Computed values

## Sn5Ge7 in C2
DFT (PBEsol) results
calculated band gap: 0.0 eV

## O3 Sr1 Zr1 in P4mm, No. 99, cell parameters taken from SrTiO$_{3}$
GW (G0W0 from LDA) results
calculated band gap: 5.5 eV

## Sc6AlN7 in R-3m
optB86b-vdW results
remark: doubtful: the gap is so narrow that the bands may be crossed or inverted
calculated band gap: 0.1 eV

## Al1 In2 N6 Y3 in P31m, No. 157
DFT (PBE) results
calculated band gap: 0.8 eV

## In6 Mo1 O12 in R$\bar{3}$, No. 148
DFT (PBEsol) results
calculated band gap: 2.1 eV

## Sc2O3 in R3m, +1% uniaxial strain along [1-100]
GLLB-SC results
calculated band gap: 5.9 eV
lab value: unstrained Sc2O3 (bixbyite, Ia-3): band gap 6.3 eV

## CrN in I4/mmm, +1% biaxial strain in the (001) plane
DFT (PBE) results
calculated band gap: 0.0 eV

## Cl2 Fe1 in C2/m, No. 12, uniaxial strain ε = +0.5% along [010]
DFT (PBEsol) results
remark: not the ground state
calculated band gap: 0.0 eV

## Hf1 Mg2 O6 Zr1 in P4/mmm, No. 123
HSE03 results
calculated band gap: 1.8 eV

## Ga3AlAs4 in P-4m2
GW (G0W0 from PBEsol) results
calculated band gap: 1.5 eV
lab value: Ga0.75Al0.25As (alloy, F-43m): band gap 1.81 eV (film, 300 K, direct, reflectivity)

## InGa7PAs7 in Cm
r2SCAN meta-GGA results
calculated band gap: 0.7 eV

## Cl1 Fe1 O1, 2D form
AM05 results
remark: not the ground state
calculated band gap: 0.0 eV

## B1 In1 P2 in P$\bar{4}$m2, No. 115, under biaxial strain of +3% in the (001) plane
DFT (PBEsol) results
calculated band gap: 0.3 eV

## nitratine (NaNO$_{3}$), external pressure of 6 GPa
DFT-LDA results
calculated band gap: 3.0 eV

## Hf2 O8 Pb1 Si1 in I$\bar{4}$m2, No. 119
DFT (PBE) results
calculated band gap: 2.0 eV

## Ge1 Hf2 O8 Ti1 in Cm, No. 8, under biaxial strain of +0.5% in the (001) plane
optB88-vdW results
calculated band gap: 3.0 eV

## Ir1 O3 Ti1 in R3, No. 146
DFT-LDA results
calculated band gap: 0.0 eV

## Al1 As2 Ga2 P1 in I$\bar{4}$m2, No. 119
DFT (PBE) results
calculated band gap: 1.4 eV

## C2 Si1 Ti3 in P6$_{3}$/mmc, No. 194, under biaxial strain of -1.5% in the (0001) plane
DFT-LDA results
calculated band gap: 0.0 eV
lab value: unstrained C2 Si1 Ti3 (P63/mmc): band gap 0 eV (a metal, no gap)

## C7 Si1 in P$\bar{4}$3m, No. 215
HSE06 hybrid DFT results
calculated band gap: 4.2 eV

## vacancy-ordered double perovskite Rb2SnBr6 in Fm-3m, +3% biaxial strain in the (110) plane, other dimensions held
PBE0@PBE results
calculated band gap: 3.1 eV

## InAlPAs in Pmm2, +2% uniaxial strain along [100]
HSE06 hybrid DFT results
calculated band gap: 1.9 eV

## tetragonal SrC$_{2}$ in I4/mmm, No. 139, uniaxial strain ε = +3% along [001]
GW (G0W0 from PBE) results
calculated band gap: 3.5 eV

## Ag1 Bi1 O2 in P4mm, No. 99
DFT (PBEsol) results
calculated band gap: 0.0 eV

## Si7 Sn3 in R3m, No. 160, -2.4% equibiaxial strain in (0001), other strain components zero
HSEsol results
calculated band gap: 0.4 eV

## Al5 In3 N8 in P3m1, No. 156
DFT-LDA results
calculated band gap: 0.6 eV

## Ga1 In3 S1 Se3 in P3m1, No. 156, under biaxial strain of -0.75% in the (0001) plane
r2SCAN+D3(BJ) results
calculated band gap: 1.0 eV

## O8 Ti3 Zr1 in P2, No. 3, uniaxial strain ε = +1.6% along [001]
DFT (PBEsol) results
calculated band gap: 2.7 eV

## Cs4 S4 Se1 in P$\bar{4}$3m, No. 215, under biaxial strain of +1.5% in the (111) plane
r2SCAN meta-GGA results
calculated band gap: 1.6 eV

## Li1 O4 V2 in P2/m, No. 10
DFT (PBE) results
calculated band gap: 0.0 eV

## cubic PrO$_{2}$
HSE03 results
calculated band gap: 0.0 eV
lab value: band gap 2.0 eV (fluorite, powder, diffuse reflectance)

## Hg1 Mg1 Se1 Te1 in R3m, No. 160
GW (G0W0 from PBEsol) results
calculated band gap: 0.8 eV